First-principles data

We ran DFT (PBEsol) on AgFe₂IO₆ (R3, no. 146) and found that its V/N is 12.0 Å3/atom.

When ordered Sc₀.₅In₀.₅Zr₂N₃ (C2/m, no. 12) is calculated with GAM, the V/N is 12.4 Å3/atom.

When LaPt₄Zn (F4̄3m, no. 216) is calculated with r2SCAN meta-GGA, the V/N is 18.4 Å3/atom.

When Hf3VAl2C2 (P3m1) is calculated with HSE12, the V/N is 15.3 Å3/atom.

We ran PET-OMAD-S (machine-learned potential) on Nb₂Ge (P6̄2m, no. 189) and found that its V/N is 16.8 Å3/atom.

When Hg₄Zn₃Se₂Te₅ (R3m, no. 160) (+2.4% biaxial strain in the (11-20) plane) is calculated with HSE06 hybrid DFT, the V/N is 31.8 Å3/atom.

When B3 beryllium selenide (at 5 GPa) is calculated with PBEsol+D3(BJ), the V/N is 15.5 Å3/atom.

When NaMg2Cd2P3 (R-3m) is calculated with DFT (PBEsol), the V/N is 21.7 Å3/atom.

Experimentally, unstrained TaS2 (Fmm2) has a volume of 35.06 Å³/atom (diffraction). When 3R-TaS2 (R3m) (-2% biaxial strain in the (0001) plane) is calculated with HSE06+D3(BJ), the V/N is 17.5 Å3/atom.

When orthorhombic magnesium silicon nitride (+1.5% biaxial strain in the (100) plane) is calculated with PET-OMAD-S (machine-learned potential), the V/N is 10.9 Å3/atom.

We ran TM on Ni₃AgN (Pm3̄m, no. 221) (-1.5% biaxial strain in the (001) plane) and found that its V/N is 10.6 Å3/atom.

Measurements on SiO2 (C2221) find a volume of 15.08 Å³/atom (diffraction). When orthorhombic tridymite (silica) (C222₁, no. 20) is calculated with non-SCC DFTB (tight binding), the V/N is 13.9 Å3/atom.

We ran HISS on FeCoNi₂ (P4/mmm, no. 123) (remark: doubtful: it relaxed to a cell whose proportions differ from the given one's by over 8%) and found that its V/N is 11.5 Å3/atom.

When In₄AlBi₃Sb₂ (C2, no. 5) is calculated with SevenNet-0 (machine-learned potential), the V/N is 37.4 Å3/atom.

Experiment gives unstrained TaN (P-6m2) a volume of 10.78 Å³/atom (diffraction). When WC-type tantalum nitride (+1.5% biaxial strain in the (10-10) plane) is calculated with PET-MAD-S 1.6 (machine-learned potential), the V/N is 11.0 Å3/atom.

When TiCu₂Ag (P4mm, no. 99) is calculated with DFT (PBEsol), the V/N is 13.8 Å3/atom.